DFT results

* Al$_2$S$_3$ (space group R-3c, no. 167), (0001) in-plane biaxial strain of +3%: SevenNet-l3i5 (machine-learned potential) cell volume per atom 18 Å³ per atom
* InGaSiGeO$_7$ (space group P1, no. 1): DFT (PBE) cell volume per atom 12 Å³ per atom
* SnGeSb$_4$Te$_8$ (space group Cm, no. 8), (100) in-plane biaxial strain of -0.5%: PET-OMAD-S+D3(BJ) (machine-learned potential) cell volume per atom 29 Å³ per atom
* ordered Hf$_{0.5}$Ti$_{0.5}$F$_4$ (space group P2, no. 3): PBE+D3(BJ) cell volume per atom 15 Å³ per atom
* GaInPSb (space group Pmm2, no. 25): MACE-MPA-0 (machine-learned potential) cell volume per atom 28 Å³ per atom
* zinc-blende InN: GFN1-xTB (tight binding) cell volume per atom 17 Å³ per atom [expt.: InN (P63mc): volume = 15.39 Å³/atom (diffraction)]
* SiO$_2$ (space group C2/c, no. 15), -0.75% uniaxial deformation along [100]: non-SCC DFTB (tight binding) cell volume per atom 14 Å³ per atom [expt.: unstrained SiO2 (P3221): volume = 12.56 Å³/atom (298 K, diffraction)]
* Ni$_2$FeO$_4$ (space group Fd-3m, no. 227), (001) in-plane biaxial strain of +1.6%: DFT (PBE) (remark: doubtful) cell volume per atom 10 Å³ per atom
* PbAgCoFe (space group F-43m, no. 216), under an applied pressure of 3 GPa: DFT (PBE) cell volume per atom 16 Å³ per atom
* Sc3AlN4 (space group C2/m): PET-OMat-S (machine-learned potential) cell volume per atom 11 Å³ per atom
* ordered MoS$_{0.5}$Se$_{1.5}$ (space group P3m1, no. 156): PET-OMat-S+D3(BJ) (machine-learned potential) cell volume per atom 19 Å³ per atom
* Ta$_2$O$_5$ (space group Cmmm, no. 65): DFT (PBE) cell volume per atom 14 Å³ per atom [expt.: Ta2O5 (Pmmm): volume = 12.73 Å³/atom (diffraction)]